NiSi (nickel monosilicide) in P213, cubic, cell parameters taken from NiGe; HSE06 (remark: without LO-TO splitting); highest-frequency Γ mode without LO–TO splitting: 338 cm⁻¹; vs observed: NiSi (Pnma): highest zone-centre phonon = 398 cm⁻¹ (film, Raman scattering at room temperature)